Computed values

formula & symmetry & system & method & result & experimental value \\
\hline
tungsten molybdenum oxide WMo2O6 & P4_2/mnm & - & r2SCAN+U & density ρ 7.33 g/cm^3; ΔE vs. competing phases -13 meV/atom & - \\
Al6PbP6Se2S24 & P1 & - & r2SCAN+rVV10 & density ρ 2.54 g/cm^3; ΔE vs. competing phases 44 meV/atom; crystal binding energy relative to isolated atoms 3.86 eV per atom & - \\
Cs3TaTe2S2 & Pnma & - & r2SCAN+rVV10 & total magnetic moment per atom 0.0 μB/atom & - \\
gold silicide Au5Si3 & Cmmm & - & r2SCAN meta-GGA & degree of current spin polarization (negative when minority-spin dominated) 0.00 %; ωp,min over all directions 1.70 eV; largest plasma energy ħω_p along any direction 4.67 eV; bulk resistivity times mean free path, ρ0λ 24.9 10⁻¹⁶ Ω m²; best-axis resistivity scaling figure of merit ρ0 × λ 17.2 10⁻¹⁶ Ω m²; ρλ along the worst axis 99.1 10⁻¹⁶ Ω m² & - \\
cesium tin oxide Cs2Sn2O3 & I2_13 & - & HSE06 hybrid DFT & calculated smallest direct band-gap energy Eg,dir 2.15 eV & - \\
Be4Si3P2Se3 & P-4m2 & - & r2SCAN meta-GGA & total magnetic moment per atom 0.0 μB/atom & - \\
Ba3La2ZnPb3 intermetallic & P6_3/mcm & - & r2SCAN meta-GGA & modulus of rigidity (G) 12 GPa; Young's modulus of elasticity 33 GPa & - \\
In2S3 & Cm & - & r2SCAN meta-GGA & V/N 24 Å³/atom & In2S3 (R-3c): volume 21.83 Å³/atom (diffraction) \\
K4MgBi2 intermetallic & R-3m & - & HSE06 with spin-orbit coupling & calculated band-gap energy 0.3 eV & - \\
CaGaB2O6H & Pna2_1 & - & r2SCAN meta-GGA & vertical energy gap from the conduction band edge to the next band up 0.98 eV; smallest separation ΔE_min to the next band for near-edge hole states 0.00 eV; hole effective mass in the lightest direction 4.47 mₑ; abs(Ev↑ − Ev↓) 0.00 eV; separation ΔE between the top valence band and the next lower band at the hole band edge 0.02 eV & - \\
iron osmium aluminum silicide Fe8OsAl6Si9 & P-1 & - & r2SCAN meta-GGA & modulus of rigidity (G) 130 GPa; Young's modulus of elasticity 317 GPa & - \\
platinum tin telluride PtSnTe & Pca2_1 & - & HSE06 hybrid DFT & formation energy from the elements -0.6 eV per atom & - \\
Nb8Mo6O7 & P4/mmm & - & HSEsol & formation energy from the elements -1.4 eV per atom & - \\
copper palladium oxide CuPdO2 & Pmmm & temperature: 300 & Boltzmann equation in PET-OMat, on a structure that the potential relaxed and DFT didn't & direction-averaged lattice thermal conductivity at 300 K from the phonon BTE with a machine-learning interatomic potential 35.67 W m⁻¹ K⁻¹; largest principal value of the lattice thermal conductivity tensor at 300 K (machine learning interatomic potential, phonon BTE) 48.00 W m⁻¹ K⁻¹; MLIP-BTE phonon thermal conductivity at 300 K, minimised over all directions 28.69 W m⁻¹ K⁻¹; max/min LTC anisotropy at 300 K (MLIP-BTE) 1.67; isotopically pure mean κL at 300 K (MLIP, BTE) 37.79 W m⁻¹ K⁻¹; mean relative phonon linewidth at 300 K (BTE, machine-learning potential) 0.93 % & - \\
Ge4S5 & I4/m & - & r2SCAN+rVV10 & incompressibility 60 GPa & - \\
WPt intermetallic & Pmma & (111) slab & r2SCAN meta-GGA & surface energy per unit area 2.8 J/m2 & - \\
AgHg2AlTe4 & I-42m & temperature: 600, bands: hse06, carriers: electrons, doping: 19 & r2SCAN's bands fitted to HSE06's (with spin-orbit coupling) & HSE06 band gap of the underlying bands, including spin–orbit coupling 0.73 eV & - \\
strontium bismuth telluride Sr4Bi2Te & I-42d & temperature: 300 & Boltzmann equation in PET-MAD, on a structure that the potential relaxed and DFT didn't & direction-averaged lattice thermal conductivity at 300 K from the phonon BTE with a machine-learning interatomic potential 1.05 W m⁻¹ K⁻¹; largest principal value of the lattice thermal conductivity tensor at 300 K (machine learning interatomic potential, phonon BTE) 1.08 W m⁻¹ K⁻¹; MLIP-BTE phonon thermal conductivity at 300 K, minimised over all directions 1.04 W m⁻¹ K⁻¹; max/min LTC anisotropy at 300 K (MLIP-BTE) 1.04; isotopically pure mean κL at 300 K (MLIP, BTE) 1.06 W m⁻¹ K⁻¹; mean relative phonon linewidth at 300 K (BTE, machine-learning potential) 1.85 % & - \\
Ba4La4AlTi7O21N3 & P1 & (1-10) surface & r2SCAN meta-GGA & surface energy per unit area 1.1 J/m2 & - \\
Zn4BeS5 & I-4m2 & - & HSE06 hybrid DFT & V/N 19 Å³/atom & - \\
titanium ruthenium arsenide TiRuAs & P-62m & - & r2SCAN+rVV10 & density ρ 8.38 g/cm^3; ΔE vs. competing phases 29 meV/atom; crystal binding energy relative to isolated atoms 5.68 eV per atom; N(EF) 0.94 per eV per atom & - \\
lanthanum telluride La2Te3 & Pnma & - & r2SCAN+rVV10 & density ρ 6.42 g/cm^3; ΔE vs. competing phases -72 meV/atom; crystal binding energy relative to isolated atoms 5.08 eV per atom & La2Te3 (I-43d): cohesive energy 4.76 eV per atom (heats of formation); La2Te3 (Th3P4-defect structure, I-43d): density 6.6 g/cm³ \\
CoBe5 intermetallic & F-43m & - & r2SCAN meta-GGA & incompressibility 154 GPa & - \\
Ca3Y2Te2SeS2 & R3m & wavelength: 633, thickness: 10 & r2SCAN meta-GGA & reflectance (633 nm) 17 %; localized surface plasmon resonance quality factor −ε1/ε2 at 633 nm 0.00; CIELAB lightness 48; CIELAB red–green component 7; b* (yellowness/blueness) -3; C* (CIE L*C*h) 7 & - \\